## SnZrSrBaO6 (No. 84)
DFT-PBEsol results
V/N: 13.9 Å^3/atom

## TiHfO4 (No. 7), -2.4% biaxial strain in the (001) plane
PET-OMat-S (machine-learned potential) results
V/N: 10.8 Å^3/atom

## ScAlN2 (C2/m), +1.6% biaxial strain in the (010) plane
DFT (LDA) results
V/N: 9.9 Å^3/atom

## AlNi3B6O15 (No. 146)
PBE+U results
V/N: 10.8 Å^3/atom

## NiAs-type BiPt
PET-OMAD-S (machine-learned potential) results
V/N: 22.6 Å^3/atom
lab value: volume = 22.13 Å³/atom (diffraction)

## Nb3HfN4 (No. 25)
DFT (r2SCAN) results
V/N: 10.9 Å^3/atom

## MnLiOF3 (No. 4)
PBE+U results
V/N: 11.4 Å^3/atom

## SnPbO2 (No. 99), +1% uniaxial strain along [001]
PBE+D3 results
V/N: 19.9 Å^3/atom

## GaInNAs (No. 156)
PET-OMat-S (machine-learned potential) results
V/N: 19.7 Å^3/atom

## MgGePBi (No. 160), +1.6% uniaxial strain along [1-100]
DFT-PBE results
V/N: 26.7 Å^3/atom

## TlLiCl3 (No. 225)
rSCAN results
V/N: 33.6 Å^3/atom

## BiMnMg (No. 216)
optB86b-vdW results
V/N: 23.2 Å^3/atom

## AlInS3 (No. 194), +0.5% uniaxial strain along [11-20]
DFT (LDA) results
V/N: 20.0 Å^3/atom

## SnPdAgAu (No. 156)
PET-OMat-S (machine-learned potential) results
V/N: 21.5 Å^3/atom

## NbTa2N3 (No. 8), -1.6% biaxial strain in the (001) plane
DFT (LDA) results
V/N: 10.2 Å^3/atom

## MgCr2Te4 (Fd-3m), at 5 GPa
CHGNet 0.3.0 (machine-learned potential) results
V/N: 26.0 Å^3/atom

## NaLaMo2O8 (I-4), at 4 GPa
PET-OMAD-S (machine-learned potential) results
V/N: 13.1 Å^3/atom

## AlPd3Pb2 (No. 166)
PET-MAD-S 1.6 (machine-learned potential) results
V/N: 18.9 Å^3/atom

## ZrHfSiGe (No. 25)
PET-OMat-S (machine-learned potential) results
V/N: 18.6 Å^3/atom

## B2 ZnTi (No. 221)
DFT-PBEsol results
V/N: 14.9 Å^3/atom

## VNb3TaN5 (No. 8)
DFT-PBEsol results
V/N: 10.2 Å^3/atom

## GaIn2P2As (No. 156)
r2SCAN+D3(BJ) results
V/N: 24.4 Å^3/atom

## V2N (No. 141)
SevenNet-l3i5 (machine-learned potential) results
V/N: 10.5 Å^3/atom

## Sn2HfPb3O9 (No. 123)
SevenNet-0 (machine-learned potential) results
V/N: 14.1 Å^3/atom